DFT results

trigonal Al3NP2 (P3m1), under 5 GPa pressure by HSE06 hybrid DFT → volume 16 Å³/atom
orthorhombic stannous oxide (Pca21), under 4 GPa pressure by HSE06 hybrid DFT (remark: doubtful: the cell's symmetry or starting geometry may have kept it from a lower structure) → computed smallest direct gap 2.235 eV; vs experiment: SnO (P4/nmm) at ambient pressure: smallest direct gap = 2.5 eV
orthorhombic RbLiBr2 (Immm), under uniaxial strain of -0.75% in the [100] direction by r²SCAN+SOC → volume 31 Å³/atom; vs experiment: unstrained RbLiBr2 (Cmcm): volume = 31.56 Å³/atom (diffraction)
cubic nickel(II) oxide (Fm-3m) by DFT-LDA (remark: not the ground state; doubtful) → volume 8 Å³/atom; vs experiment: volume = 9.11 Å³/atom (diffraction)
half-Heusler ScPdBi (F-43m) by PET-OMat-S (machine-learned potential) → formation energy -0.8 eV/atom
tetragonal CuGa2AsS2 (I-4m2) by MVS → computed band gap 0.9 eV
orthorhombic beryllium silicon nitride (Pna21) by PET-OMat-S (machine-learned potential) → volume 9 Å³/atom; vs experiment: volume = 8.36 Å³/atom (diffraction)
Mg2SeBr2 (P-3m1) by rev-vdW-DF2 → hole mass (harmonic mean over directions) 0.526 m_e, shear modulus (Hill average) 16.34 GPa, Young's modulus (Hill average) 41.11 GPa, elastic constant C11 79.52 GPa, elastic constant C12 20.66 GPa
In2Al3As4Sb (R3m) by TASK → hole mass (harmonic mean over directions) 0.260 m_e
trigonal NaLiBe2P2 (P-3m1) by DFT (PBEsol) → computed smallest direct gap 1.978 eV
CaCu4Sn (F-43m) by DFT (PBEsol) → bulk modulus 103 GPa
rhombohedral chromium silicon telluride (R-3), under uniaxial strain of +2.4% in the [1-100] direction by MS1 → largest spin moment on one atom 3.148 μB; vs experiment: unstrained CrSiTe3 (layered rhombohedral, R-3): ordered moment = 2.86 μB (single crystal, for Cr, 2 K, dc magnetization)